First-principles data

rock-salt LaP [Fm-3m]; DFT (LDA); density of states within about 0.2 eV of the Fermi level: 0.120 states/eV per atom
zircon-type YAsO4 [I41/amd]; HSE06@PBE; calculated smallest direct gap: 5.715 eV
TiVCN [P3m1, #156]; PET-OMat-S (machine-learned potential); shear modulus (Hill average): 164.9 GPa; Young's modulus (Hill average): 412.2 GPa; elastic constant C11: 508.6 GPa; elastic constant C12: 151.2 GPa; elastic constant C13: 108.5 GPa; elastic constant C33: 737.1 GPa
RuSe2 [Pnnm], on the lattice of FeSe2; DFT-PBEsol; mean distance to the nearest neighbour: 2.341 Å; mean distance from the Ru site to its 6 nearest neighbours: 2.358 Å
Rb3NaBr4 [Pm-3m, #221]; DFT-PBEsol; hole mass (harmonic mean over directions): 1.237 m_e; shear modulus (Hill average): 7.53 GPa; Young's modulus (Hill average): 19.37 GPa; highest zone-centre vibration of the computed cell: 108.8 cm⁻¹; Poisson's ratio (Hill average): 0.287; longitudinal speed of sound in a polycrystal: 2.753 km/s
kotulskite (PdTe) [P63/mmc, #194]; r2SCAN+rVV10; density of states within about 0.2 eV of the Fermi level: 0.483 states/eV per atom; mean Fermi velocity: 5.914 10⁵ m/s
L12 ScAl3 [Pm-3m, #221]; DFT-PBEsol; density of states within about 0.2 eV of the Fermi level: 0.317 states/eV per atom; mean Fermi velocity: 7.364 10⁵ m/s; Drude plasma energy (mean over directions): 5.753 eV; resistivity times mean free path, ρλ (mean over directions): 13.13 10⁻¹⁶ Ω m²
CdS [P63mc, #186]; GLLB-SC; mean electron effective mass: 0.17 m_e; vs experiment: CdS (phase not stated): electron mass 0.2 m_e (isotropic)
GePbC2 [P-4m2, #115]; LAK; formation energy: 1.03 eV/atom
zinc-blende GaAs [F-43m]; DFT-r2SCAN; volume: 22.9 Å³/atom; vs experiment: volume 22.59 Å³/atom (diffraction)
CsAu [Pm-3m], +0.5% biaxial strain in the (001) plane; DFT-PBEsol; longitudinal speed of sound in a polycrystal: 1.845 km/s; transverse speed of sound in a polycrystal: 1.035 km/s; elastic Debye temperature: 104.0 K; vs experiment: unstrained CsAu (CsCl type, Pm-3m): Debye temperature 72 K (4.2 K, from recoil-free fraction relative to metallic Au, at 1 bar, 197Au Mössbauer spectroscopy)
AlIrAgCu [P3m1, #156]; DFT-r2SCAN; bulk modulus: 162 GPa